crystal; symmetry; case; method; remark; highest optical phonon frequency at Γ [1/cm]; experiment
MoPd4; I4/m; +2% biaxial strain in the (001) plane; r2SCAN; without LO-TO splitting; 208; -
GdSnN; #129; -; MACE-MPA-0 (machine-learned potential); without LO-TO splitting; 480; -
NaSrScF₆; #149; -; HSE06; "doubtful: two programs disagree under PBEsol; without LO-TO splitting"; 503; -
Sc₂SiGeSe₆; #146; -4.5% isotropic strain within the (0001) plane; r2SCAN+D3(BJ); without LO-TO splitting; 473; -
Zr₂InN; #194; under biaxial strain of +1.5% in the (0001) plane, other dimensions fixed; r2SCAN; without LO-TO splitting; 481; -
LaFeGa₅; #123; -; HSE06; "not the ground state; doubtful; without LO-TO splitting"; 243; -
Y3Sc2In2N7; R-3m; -; PBEsol; without LO-TO splitting; 592; -
ZrCoPtZn; #216; -; HSE06; without LO-TO splitting; 215; -
Fe₆AlGaSi₄; #139; -; PBEsol; without LO-TO splitting; 437; -
HfWSi; #62; -; PET-OMAD-S (machine-learned potential); without LO-TO splitting; 413; -
PtGe; C2/m; at 2 GPa; PBEsol; without LO-TO splitting; 263; -
In₃AlAs₂Sb₂; #35; -0.5% axial strain in the [010] direction; HSE06; without LO-TO splitting; 312; -
MgInGaTe₂S₂; #1; -; PBEsol; without LO-TO splitting; 336; -
ordered Hg₀.₅Zn₀.₅Se; #160; -; PET-OMat-S (machine-learned potential); without LO-TO splitting; 210; -
Cu₂CoSiS₄; #7; -; PET-OMat-S (machine-learned potential); "not the ground state; without LO-TO splitting"; 467; -
infinite-layer SrCuO₂; #123; under biaxial strain of +1.6% in the (001) plane, other dimensions fixed; PBEsol; without LO-TO splitting; 461; unstrained SrCuO2 (Cmcm): highest zone-centre phonon 580 cm⁻¹ (single crystal, polarized far-infrared reflectivity fit)
BaLaRuO4; I4mm; -; MACE-MPA-0 (machine-learned potential); without LO-TO splitting; 586; -
ScMnRhPt; #216; -; PBEsol; without LO-TO splitting; 254; -
CaPdGa2Pb; I4mm; -; HSE06; without LO-TO splitting; 180; -
Co2FeAl; Fm-3m; -0.75% uniaxial strain along [111]; PBEsol; without LO-TO splitting; 370; -
Ba₂Cr₂OSe₂F₂; #139; -; HSE06; "not the ground state; without LO-TO splitting"; 340; -
Sr3Zn3BiAs2H3; R3; at 10 GPa; r2SCAN; without LO-TO splitting; 1352; -
LaYZn₂In₂; #164; -; PBEsol; without LO-TO splitting; 191; -
ordered Cd₀.₂₅Zn₀.₇₅S; #38; +1.6% isotropic strain within the (001) plane; PBEsol; without LO-TO splitting; 325; -